GGA-PBEsol predicts that RhPt [R-3m] has a cell parameter a of 2.725 Å, a unit-cell parameter c of 13.31 Å, a calculated density of 17.35 g/cc, a mean nearest-neighbor separation of 2.719 Å and a minimum nearest-neighbour distance of 2.719 Å. RPBE predicts that hafnium replacing calcium in tetragonal Be$_2$CaGe$_2$ [P4/nmm] (1/8 substitution) has a density of electronic states g(E) within roughly 0.4 eV on either side of the Fermi level of 0.189 states/eV per atom. r2SCAN meta-GGA predicts that cubic TiZrSr$_2$O$_6$ [Fm-3m] has a ΔH$_f$ of -3.50 eV/atom. GGA-PBE predicts that the (11-20) surface of InGaN2 [P3m1] (10.1 Å film) has an ionisation energy of 5.36 eV. GGA-PBEsol gives the (11-20) surface of InGaAlSb3 [P3m1] (6.6 Å film) a calculated bandgap energy of 0.00 eV. PET-OMat-S (machine-learned potential) gives monoclinic AlCrB$_3$ [Cm] (remark: without LO-TO splitting) a highest Γ-point phonon frequency of 807 cm-1. GGA-PBE gives the (100) face of monoclinic In$_2$Sc$_3$N$_5$ [C2/m] (thickness t = 18.7 Å) a specific surface energy of 2.14 J/m^2. GGA-PBE predicts that orthorhombic Zn$_3$Se$_2$S [Imm2] has a ΔH$_{mix}$ relative to ZnSe (F-43m) and ZnS (F-43m) of 6.185 meV per atom. r2SCAN meta-GGA gives the (11-20) surface of LuAuGe [P63mc] (8.7 Å film) (remark: doubtful: it includes the strain energy of another functional's geometry) a specific surface energy of 1.39 J/m^2. GGA-PBE predicts that the (110) face of monoclinic Ga$_2$NAs [C2/m] (thickness t = 10.2 Å) (remark: doubtful: it includes the strain energy of another functional's geometry) has a specific surface energy of 0.76 J/m^2. PET-OMat-S (machine-learned potential) predicts that cubic NiCo$_3$H$_4$ [Pm-3m] has an atomic volume of 6.4 Å³ per atom. PBE0@PBE predicts that the (11-20) face of rhombohedral GaInS$_3$ [R3c] (thickness t = 12.7 Å) has an ionisation energy of 7.68 eV. GGA-PBEsol predicts that rhombohedral BiTlSeTe [R3m] has a calculated electronic gap between occupied and empty levels of 0.186 eV. GGA-PBEsol gives tetragonal SnHfCaSrO$_6$ [I-4] a ΔH$_{mix}$ relative to Sr$_2$HfSnO$_6$ (I4/m) and Ca$_2$HfSnO$_6$ (I4/m) of 0.873 meV per atom. GGA-PBEsol predicts that TiNiSi2 [Pmn21] has an atomic volume of 12.7 Å³ per atom. r2SCAN meta-GGA gives a neutral In vacancy in Nb2InC MAX phase [P63/mmc] (32-atom cell) a density of electronic states g(E) within roughly 0.4 eV on either side of the Fermi level of 0.445 states/eV per atom. GGA-PBE gives magnesium replacing antimony in trigonal cesium antimony bromide [P-3m1] (16.7% Mg doping) a cell parameter a of 8.078 Å, a unit-cell parameter c of 9.860 Å, an average bond length at the dopant site (6 nearest neighbors) of 2.751 Å and a per-atom volume change ΔV/V$_0$ of -2.431 %. PET-MAD-S 1.6 (machine-learned potential) predicts that trigonal In$_2$AlGa$_3$N$_6$ [P31m] has an atomic volume of 12.5 Å³ per atom. SevenNet-l3i5 (machine-learned potential) gives a neutral vacancy on the silicon sublattice (site 2 of 2) in trigonal Ge$_2$Si [P3m1] (Ge-rich limit, 24-atom supercell) an E$_f$ of 1.75 eV. r2SCAN meta-GGA gives tetragonal Ni$_2$YGe$_2$ [I4/mmm] a density of electronic states g(E) within roughly 0.2 eV on either side of the Fermi level of 0.623 states/eV per atom. HSE06@PBE gives luzonite-type InGa3P4 [P-43m] a calculated bandgap energy of 2.02 eV. HSE06 hybrid DFT predicts that ScBi2FeO6 [R3] (remark: not the ground state) has a calculated widest band gap in the vicinity of the Fermi level of 3.490 eV, a calculated electronic gap between occupied and empty levels of 3.490 eV and a max. atomic spin moment m$_s$ of 3.983 Bohr magnetons. PET-MAD-S 1.6+D3(BJ) (machine-learned potential) gives rhombohedral Al$_3$GaSb$_4$ [R3m] an atomic volume of 28.9 Å³ per atom. GGA-PBEsol predicts that trigonal WNbTa$_2$C$_4$ [P3m1] has a cell parameter a of 3.108 Å and a unit-cell parameter c of 10.52 Å. SevenNet-0 (machine-learned potential) gives triclinic PbHfGeSiO$_8$ [P-1] an atomic volume of 11.1 Å³ per atom. vdW-DF-C09 gives Y substituting for Zr in anatase-type ZrO2 [I41/amd] (1 in 10) a net spin magnetic moment per cell of 1 Bohr magnetons and a max. atomic spin moment m$_s$ of 0.098 Bohr magnetons. PET-MAD-S 1.6 (machine-learned potential) predicts that Pt2Mo-type Ni$_2$V [Immm] has an atomic volume of 11.1 Å³ per atom. As measured, Ni2V (Immm) has a volume of 11.57 Å³/atom (diffraction). GFN1-xTB (tight binding) gives B substituting for Si (next to 1 C) in CSi3 [P3m1] (1 in 27) a density of electronic states g(E) within roughly 0.4 eV on either side of the Fermi level of 0.115 states/eV per atom. rev-vdW-DF2 gives a 2D sheet of 2H-molybdenum ditelluride [P6$_3$/mmc] (2-layer stack) an ionisation energy of 5.03 eV. As measured, MoTe2 (P63/mmc) has an ionisation energy of 4.9 eV ((0001) face, photoemission). PW91 gives trigonal Al$_2$GaP$_2$As [P3m1] a calculated widest band gap in the vicinity of the Fermi level of 1.406 eV and a calculated electronic gap between occupied and empty levels of 1.406 eV. PET-MAD-S 1.6+D3(BJ) (machine-learned potential) gives gallium arsenide (GaAs) a ΔH$_f$ of -0.44 eV/atom. Experimentally, GaAs (F-43m) has a formation enthalpy of -74 kJ/mol (zincblende). GGA-PBEsol predicts that antimony replacing titanium in cubic strontium titanate (1/7 substitution) has a substitution energy E$_{sub}$ of 6.00 eV.